First-principles data

formula	symmetry	functional	calculated E_gap [eV]	experimental value
trigonal SnZr2O6	P-31m	B3LYP	4.21	-
tetragonal ordered Mg0.2Cd0.8Se	I-4	HSE06	1.94	-
RuSb3O7	C2	HSE06	0.75	-
Na2SiO3	Cmc21	HSE06	5.78	-
Rb2LiNbS4	Fddd	HSE06	3.28	-
trigonal In2Bi2Se5	P3m1	G0W0 with spin-orbit coupling	0.43	-
cubic Al3BP4	P-43m	r2SCAN	1.31	-
monoclinic YKGeS4	P2_1	HSE06	3.56	band gap = 3.15 eV
CuPt-ordered In0.5Ga0.5As	R3m	HSEsol	0.49	In0.5Ga0.5As (alloy): band gap = 0.8 eV (polycrystal, 100 K, direct, n = 5e16 to 2.5e18 cm-3, photoconductivity)
monoclinic SnHgAg2Te2S2	C2	HSE06	0.75	-
monoclinic V2F7	C2/c	r2SCAN+U	1.41	-
rhombohedral AlS	R3m	GW (G0W0 from r2SCAN)	2.79	-